Calculated properties

1. Zr5CuIn3 [P63/mcm]: r2SCAN volume per atom 21 Å^3/atom
2. V4MoGaC4 [P-6m2], no spin: r2SCAN volume per atom 10 Å^3/atom
3. WSe2 [C2/m]: r²SCAN+rVV10 volume per atom 21 Å^3/atom [measured: WSe2 (P63/mmc): volume 20.15 Å³/atom (diffraction)]
4. Zn3Al2CrO8 [C2/m]: r²SCAN+U volume per atom 10 Å^3/atom
5. BaIn2Te4 [Cccm]: r2SCAN volume per atom 39 Å^3/atom
6. Rb2VO2(AsO4) [C2]: r2SCAN volume per atom 18 Å^3/atom
7. Pt3Al3Sn4 [Im-3m]: PBE volume per atom 20 Å^3/atom
8. K2MnO2 [Ibam]: r2SCAN volume per atom 17 Å^3/atom
9. LiCuGe [P-6m2], no spin: r2SCAN volume per atom 14 Å^3/atom
10. Ti3TcN [Pm-3m]: r2SCAN volume per atom 14 Å^3/atom
11. CoCuGa3 [P4mm]: r2SCAN volume per atom 14 Å^3/atom
12. Sb2O5 [C2/c]: r2SCAN volume per atom 15 Å^3/atom
13. GaRhI6 [Fdd2]: r²SCAN+D4 volume per atom 34 Å^3/atom
14. AgRuF7 [P21/m]: r²SCAN+rVV10 volume per atom 15 Å^3/atom [measured: AgRuF7 (P21/c): volume 14.41 Å³/atom (diffraction)]
15. Li4GeO3(O2) [P21]: r2SCAN volume per atom 10 Å^3/atom
16. K2LiLaP2 [P-4m2]: r2SCAN volume per atom 29 Å^3/atom
17. K2CoMnO4 [C2221]: r2SCAN volume per atom 16 Å^3/atom
18. UMoC2 [Pnma]: r2SCAN volume per atom 13 Å^3/atom [measured: volume 12.54 Å³/atom (diffraction)]
19. NiCN2 [P63/mmc]: r²SCAN+rVV10 volume per atom 10 Å^3/atom [measured: volume 9.98 Å³/atom (293 K, diffraction)]
20. MgAgAs-type YAuPb: PBE volume per atom 27 Å^3/atom [measured: volume 25.39 Å³/atom (diffraction)]
21. MnRuBr6 [R3]: r²SCAN+U+rVV10 volume per atom 27 Å^3/atom
22. RbIn3S4 [I422]: r²SCAN+rVV10 volume per atom 26 Å^3/atom
23. Pb3Cr2(PO4)4 [P21/c]: r²SCAN+U volume per atom 13 Å^3/atom [measured: volume 13.24 Å³/atom (293 K, diffraction)]
24. HfNb3BeB3 [Pmm2]: r2SCAN volume per atom 12 Å^3/atom